Calculations on BaSn3S4 in Pm with G0W0 with spin-orbit coupling yield a calculated band gap of 1.51 eV.
Calculations on Ag4ScIr3(SO4)8 in P-1 (nonmagnetic calculation) with r²SCANh yield a calculated band gap of 3.24 eV.
Calculations on Mg7MnTa16O48 in Fmmm with hybrid DFT (HSE06) yield a calculated band gap of 3.30 eV.
With HSEsol, we obtain for Zn8Ge8Sb15Te in C2 a calculated band gap of 0.00 eV.
Calculations on gadolinium tantalate in P2/c with hybrid DFT (HSE06) yield a calculated band gap of 5.66 eV.
Calculations on mercury chromite in Fd-3m with hybrid DFT (HSE06) yield a calculated band gap of 2.41 eV.
Calculations on BiFeSb14Te24 in Cm with hybrid DFT (HSE06) yield a calculated band gap of 0.00 eV.
With hybrid DFT (HSE06), we obtain for LiAgSiF6 in P-31c a calculated band gap of 5.39 eV.
Calculations on Sr4Ca11CrO16 in I4/mmm with r²SCAN0 yield a calculated band gap of 4.20 eV.
With hybrid DFT (HSE06), we obtain for LiNbN2 in Pnma a calculated band gap of 1.96 eV.
Calculations on Cu2GeSeS2 in Imm2 with hybrid DFT (HSE06) yield a calculated band gap of 0.72 eV.
With hybrid DFT (HSE06), we obtain for PtSi7O16 in C2 a calculated band gap of 2.07 eV.
When Zn2SiO4 (willemite, R-3) is measured, the band gap is 5.4 eV. Calculations on zinc silicate-IV with DD-r²SCANH with spin-orbit coupling yield a calculated band gap of 6.32 eV.
Calculations on La3SiCl3 in I4_132 with r²SCAN+rVV10 yield a calculated band gap of 0.00 eV.
Calculations on CsHf2I9 in P2/c with GW (G0W0 from r²SCAN) yield a calculated band gap of 3.70 eV.
Calculations on BaY2PdO5 in P4/mbm with hybrid DFT (HSE06) yield a calculated band gap of 4.02 eV.
Calculations on InWO4 in Cmmm with hybrid DFT (HSE06) yield a calculated band gap of 1.82 eV.
In the lab, Al4SiC4 (P63mc) shows a band gap of 2.5 eV (hexagonal wurtzite-type Al4SiC4, phase modulated spectroscopic ellipsometry). With DD-r²SCANH, we obtain for Al4SiC4 in P63mc a calculated band gap of 2.24 eV.
Calculations on Ti7MoO8(SO4)8 in P1 with hybrid DFT (HSE06) yield a calculated band gap of 1.56 eV.
Experiment gives Sr2PbO4 (Pbam) an optical gap of 1.75 eV (roughly, at room temperature, by diffuse reflectance, on a powder). With r²SCAN+rVV10, we obtain for strontium orthoplumbate in Pbam a calculated band gap of 1.86 eV.
With hybrid DFT (HSE06), we obtain for TiSn3O8 in Immm a calculated band gap of 3.75 eV.
Calculations on Ca4N2HI in R-3m with hybrid DFT (HSE06) yield a calculated band gap of 3.05 eV.
Calculations on LiScTe2 in P-3m1 with TASK yield a calculated band gap of 1.26 eV.
Calculations on ErFe4Ge2 in Pnnm with DFT (r2SCAN) (remark: 4f levels left out) yield a calculated band gap of 0.00 eV.